According to vdW-DF2, monoclinic TaCl3 (C2/m) has a V/N of 25.2 Å³ per atom. As measured, TaCl3 (Fd-3m) has a volume of 41.17 Å³/atom (diffraction).
According to PBE+D3, ZnAl2O4 spinel has a V/N of 9.6 Å³ per atom. Measurements on it find a volume of 9.44 Å³/atom (diffraction).
At the r2SCAN+rVV10 level, monoclinic Eu2O2(SO4) (C2/c) shows a V/N of 12.3 Å³ per atom. When Eu2O2(SO4) (C2/c) is measured, the volume is 12.36 Å³/atom (diffraction).
At the rev-vdW-DF2 level, monoclinic La2Ti2O7 (P21) shows a V/N of 12.7 Å³ per atom. As measured, La2Ti2O7 (P21) has a volume of 12.65 Å³/atom (diffraction).
At the AFQMC level, 3C-SiC (F-43m) (on the r2SCAN structure) (remark: in a supercell of 8 atoms, carried to the infinite crystal by the RPA) shows a V/N of 10.4 Å³ per atom. Measurements on SiC (F-43m) find a volume of 10.35 Å³/atom (diffraction).
According to r2SCAN+D4, cubic HoIr2 (Fd-3m) has a V/N of 17.5 Å³ per atom. In the lab, it shows a volume of 17.51 Å³/atom (diffraction).
At the OFR2 level, rock-salt YbSe (Fm-3m) shows a V/N of 23.6 Å³ per atom. Measurements on it find a volume of 22.67 Å³/atom (diffraction).
At the RPBE level, tetragonal Cs5P5Se12 (P-4) shows a V/N of 41.1 Å³ per atom. As measured, it has a volume of 33.46 Å³/atom (292 K, diffraction).
At the r2SCAN+D3 level, Fe2B2O5 (P-1) (remark: D3 may have made this false) shows a V/N of 9.9 Å³ per atom.
At the PBE level, SmBiW2O9 (Pnma) shows a V/N of 14.6 Å³ per atom. In experiments on SmBiW2O9 (Pnma), the volume is 14.09 Å³/atom (293 K, diffraction).
At the r2SCAN+D3 level, hcp Co (P63/mmc) shows a V/N of 10.5 Å³ per atom. In experiments on Co (P63/mmc), the volume is 11.08 Å³/atom (diffraction).
According to r2SCAN+D3, trigonal Cs2HfF6 (P-3m1) has a V/N of 19.2 Å³ per atom. Experiment gives Cs2HfF6 (P-3m1) a volume of 19.65 Å³/atom (diffraction).